Computed values

Task: estimate the r2SCAN+D3(BJ)-ATM+SOC result for monoclinic Y-Ag-Mg-Ga compound Y₂Ag₂MgGa₂ in C2/m, no. 12.
Answer: atomic volume 20.9 Å^3/atom

Q: What does AM05 give for corundum-type In₂O₃ in R3̄c, no. 167?
A: The calculated max. energy gap near E_F is 1.197 eV and the calculated E_gap (HOMO-LUMO) is 1.197 eV.
As measured, In2O3 (R-3c) has an optical gap of 3.7 eV (corundum (α)).

Task: estimate the DFT (LDA) result for Fe substituting for Pt in 1T-PtSe₂ in P3̄m1, no. 164 (substituted fraction x = 1/9) (remark: doubtful: it includes the strain energy of another functional's geometry).
Answer: ΔE_sub 0.20 eV

Task: estimate the DFT (LDA) result for the rhombohedral Fe(0001) surface in R3̄m, no. 166 (19.3-Å-thick slab).
Answer: average DOS within approximately ±0.2 eV of the Fermi level 1.350 states/eV per atom

Task: estimate the r2SCAN+rVV10 result for Ga substituting for W in hexagonal ordered W₀.₅Mo₀.₅Se₂ in P6̄m2, no. 187 (substituted fraction x = 1/4) (remark: doubtful).
Answer: net spin magnetization integrated over the cell 0.216 μ_B and maximum atom-resolved spin moment 0.025 μ_B

Task: estimate the HISS result for tetragonal barium arsenide (Ba₄As) in I4/m, no. 87.
Answer: average DOS within approximately ±0.4 eV of the Fermi level 0.739 states/eV per atom

Task: estimate the rev-vdW-DF2 result for Bi substituting for Te in Hf3S5Te in P3m1 (1 in 4) (remark: doubtful).
Answer: average DOS within approximately ±0.4 eV of the Fermi level 0.220 states/eV per atom

Task: estimate the PBEsol+D3 result for the (010) surface of monoclinic magnesium cadmium zinc sulfide (Mg₂Cd₂ZnS₅) in Cm, no. 8 (6.0-Å-thick slab).
Answer: calculated lowest direct bandgap 2.546 eV

Task: estimate the r2SCAN+D3(BJ) result for a 2D sheet of monoclinic HfSSe in C2/m, no. 12 (3L).
Answer: energy of cleavage 0.35 J/m^2

Q: What does DFT-HSE06 give for tetragonal Fe-Co-Pt compound FeCo₂Pt in I4̄m2, no. 119?
A: The magnetization M is 1.83 Bohr magnetons per atom.

Q: What does PET-OMat-S (machine-learned potential) give for monoclinic BiIn₂Cu₂Co₂Sb in Pm, no. 6?
A: The G_Hill is 31.84 GPa, the Hill Young's modulus E_H is 85.28 GPa, the highest Γ-point phonon frequency of the simulation cell is 210.2 cm^-1, the alloy formation enthalpy from the Pmn21 parent compounds CoCuInBi and CoCuInSb is 9.095 meV/atom, the Hill-averaged Poisson ratio is 0.339 and the polycrystalline longitudinal elastic wave velocity v_l is 3.723 km/s.

Task: estimate the DFT (LDA) result for a neutral Cu vacancy (site 1 of 3) in InCu3Ga4O8 in Pmm2 (32-atom cell, from the pure elements) (remark: doubtful: it includes the strain energy of another functional's geometry).
Answer: ΔE_f 1.33 eV

Q: What does DFT-r2SCAN give for tetragonal silver zinc vanadium oxide (AgZnVO₄) in I4̄, no. 82?
A: The calculated band gap is 2.49 eV.

Q: What does DFT (LDA) give for L10 PtFe?
A: The average DOS within approximately ±0.4 eV of the Fermi level is 0.936 states/eV per atom, the DOS spin polarization near E_F is -30.11 % and the maximum atom-resolved spin moment is 2.813 μ_B.
Measurements on it find an ordered moment of 2.8 μB (for Fe, by neutron diffraction, on a bulk sample).

Task: estimate the SG4 result for rhombohedral Sr-Ir-Zn compound Sr₂IrZn in R3m, no. 160.
Answer: average DOS within approximately ±0.4 eV of the Fermi level 0.583 states/eV per atom

Task: estimate the DFT-r2SCAN result for the (001) surface of tetragonal rubidium cobalt fluoride (Rb₂CoF₄) in I4/mmm, no. 139 (13.7-Å-thick slab).
Answer: surface formation energy 0.16 J/m^2

Q: What does DFT-PBEsol give for Pt substituting for Au (site 2 of 2) in Au3O4 in P21/c (1 in 12)?
A: The ΔE_sub is -0.86 eV.

Q: What does DFT-HSE06 give for the monoclinic Zn₃Cd₂Se₂Te₃(010) surface in Cm, no. 8 (4.3-Å-thick slab)?
A: The electron affinity is 3.06 eV.

Task: estimate the PET-OMat-S (machine-learned potential) result for orthorhombic CdBeSi₂P₄ in Ama2, no. 40.
Answer: G_Hill 37.69 GPa, Hill Young's modulus E_H 96.44 GPa, highest Γ-point phonon frequency of the simulation cell 614.6 cm^-1, Hill-averaged Poisson ratio 0.279, polycrystalline longitudinal elastic wave velocity v_l 6.195 km/s and speed of sound (shear waves, polycrystal) 3.427 km/s

Task: estimate the DFT-PBEsol result for Cu substituting for Co in tetragonal Co-In compound CoIn₅ in I4/mcm, no. 140 (substituted fraction x = 1/4) (remark: doubtful).
Answer: ΔE_sub -0.12 eV

Task: estimate the DFT-r2SCAN result for the rhombohedral Ru-Co compound Ru₂Co₅(0001) surface in R3̄m, no. 166 (14.2-Å-thick slab).
Answer: surface formation energy 2.43 J/m^2

Task: estimate the DFT-PBEsol result for Mn substituting for Co in FeCoNiAl in F-43m (1 in 8).
Answer: average DOS within approximately ±0.4 eV of the Fermi level 0.946 states/eV per atom, DOS spin polarization near E_F -51.30 % and maximum atom-resolved spin moment 2.749 μ_B

Task: estimate the PET-MAD-S 1.6 (machine-learned potential) result for monoclinic indium hafnium nitride (InHf₅N₄) in C2/m, no. 12.
Answer: heat of formation -1.02 eV per atom

Task: estimate the DFT-r2SCAN result for the orthorhombic V-W compound V₃W(001) surface in Cmcm, no. 63 (8.5-Å-thick slab).
Answer: electron work function 4.87 eV

Task: estimate the r2SCAN+rVV10 result for neutral antisite Co on the Te sublattice in monoclinic CoTeBr in C2/m, no. 12 (36-atom supercell, referenced to the pure elements) (remark: doubtful).
Answer: ΔE_f 2.84 eV

Q: What does DFT-PBEsol give for W substituting for Mg (3-fold site) in Mg3BN3 in P63/mmc (1 in 24) (remark: doubtful: the moment doesn't fit the electron count, so bands are partly filled on this k-mesh)?
A: The calculated max. energy gap near E_F is 0.789 eV and the calculated E_gap (HOMO-LUMO) is 0.000 eV.

Q: What does DFT-r2SCAN give for hexagonal lanthanum nickel silicide (LaNi₆Si₄) in P6̄m2, no. 187?
A: The cell length a is 6.616 Å and the c is 3.770 Å.

Task: estimate the OFR2 result for neutral antisite In on the S sublattice (site 4 of 4) in trigonal niobium indium sulfide (Nb₆InS₈) in P3, no. 143 (supercell size: 30 atoms).
Answer: average DOS within approximately ±0.4 eV of the Fermi level 0.379 states/eV per atom

Q: What does DFT (LDA) give for the (110) surface of tetragonal titanium palladium gallium antimonide (Ti₂Pd₂GaSb) in I4̄2d, no. 122 (4.3-Å-thick slab) (remark: doubtful: it includes the strain energy of another functional's geometry)?
A: The surface formation energy is 1.83 J/m^2.

Q: What does r2SCAN+D3(BJ) give for monoclinic Zr₂HfS₂Te₃Se in Cm, no. 8?
A: The atomic volume is 27.8 Å^3/atom.

Task: estimate the DFT-r2SCAN result for a neutral Ni monovacancy (site 3 of 3) in tetragonal lanthanum nickel gallium silicide (La₂Ni₄GaSi₃) in P4̄m2, no. 115 (supercell size: 30 atoms).
Answer: average DOS within approximately ±0.4 eV of the Fermi level 0.659 states/eV per atom

Task: estimate the MACE-MPA-0 (machine-learned potential) result for the orthorhombic Ni₂Ta₂GeSi(010) surface in Pmc2₁, no. 26 (14.1-Å-thick slab).
Answer: surface formation energy 2.26 J/m^2